Simulation summary

Compound; Space group; System; observed; Theory; Remark; Result
ZrCu2Ga; Fm-3m; -0.75% uniaxial strain along [111]; -; PBEsol; -; volume 14.5 Å³ per atom
Zn2OsY3; P4/mmm, No. 123; -; -; PET-OMat-S (machine-learned potential); -; volume 21.9 Å³ per atom
HRhS2; Pmn2_1, No. 31; under biaxial strain of -2% in the (010) plane; -; BEEF-vdW; -; volume 17.1 Å³ per atom
R-niobium pentoxide; -; -; volume = 14.64 Å³/atom (diffraction); PBEsol; -; volume 13.9 Å³ per atom
RbLi2BiBr3Cl3; P1; +1% biaxial strain in the (100) plane, other dimensions held; -; PBEsol; without LO-TO splitting; highest zone-center phonon frequency 277 cm⁻¹
Cu3V; Fm-3m, No. 225; -; -; r²SCAN; -; "lattice constant a 5.753 Å; density 8.429 g/cm³; mean distance to the nearest neighbour 2.491 Å"
Ir2Y2Mg; Immm, No. 71; P = 1.5 GPa; -; LDA; -; density of states within about 0.2 eV of the Fermi level 0.474 states/eV per atom
bcc lithium; -; uniaxially strained by +2.4% along [001]; unstrained Li (Im-3m): volume = 21.05 Å³/atom (20 K, diffraction); rev-vdW-DF2; -; volume 20.1 Å³ per atom
K2TlGaSe6; Cm; -; -; HISS; -; computed smallest direct gap 1.060 eV
wurtzite cadmium telluride; P6_3mc, No. 186; uniaxially strained by +0.5% along [0001]; -; LDA; -; lowest optical phonon at the zone centre (negative if imaginary) 27.14 cm⁻¹
VZrAs2; P6_3mc, No. 186; -; -; PBEsol+DMFT; not the ground state; computed band gap 0.00 eV
AlGaMgSeS2Te; P1, No. 1; -; -; HSE12; -; volume 25.5 Å³ per atom
Zr2GaC; R3m; -; -; PBEsol; without LO-TO splitting; highest zone-center phonon frequency 588 cm⁻¹
GeSn6C; P3m1, No. 156; under biaxial strain of -1.2% in the (0001) plane; -; HSE03; -; volume 28.1 Å³ per atom
AlGa3Sb2As2; Pmm2, No. 25; -; -; PBEsol; -; lowest optical phonon at the zone centre (negative if imaginary) 49.34 cm⁻¹
GaAuTe2; P1, No. 1; under biaxial strain of -0.5% in the (001) plane; -; rVV10; -; "energy relative to the unstrained cell 0.306 meV/atom; mean in-plane stress, positive in tension -0.323 GPa"
IrTa2; I4/mmm, No. 139; in the Zr2Ir lattice; -; HSE06; -; "density of states within about 0.2 eV of the Fermi level 0.904 states/eV per atom; mean Fermi velocity 3.952 10⁵ m/s"
wurtzite BeSe; P63mc; +1.5% biaxial strain in the (11-20) plane; -; PET-OMat-S (machine-learned potential); -; volume 17.8 Å³ per atom
B2PSb; R3m, No. 160; uniaxially strained by -1% along [11-20]; -; optB88-vdW; -; "energy relative to the unstrained cell 1.208 meV/atom; uniaxial stress, positive in tension -2.537 GPa"
Co4As3PSeS3; R3, No. 146; -; -; PBEsol; -; mean electron effective mass 1.72 electron masses
Cu3HfSe3S; R3m, No. 160; -; -; PET-MAD-S 1.6 (machine-learned potential); -; bulk modulus 32 GPa
Cd2Pb2S3Te; Pm, No. 6; -; -; r²SCAN; -; lowest optical phonon at the zone centre (negative if imaginary) 23.08 cm⁻¹
AgHI2; I4/mcm, No. 140; in the KHI2 lattice; -; DD-r2SCANH; -; computed band gap 2.58 eV
CdZn3SeTe3; Amm2; -; -; PET-OMat-S+D3(BJ) (machine-learned potential); -; bulk modulus 49 GPa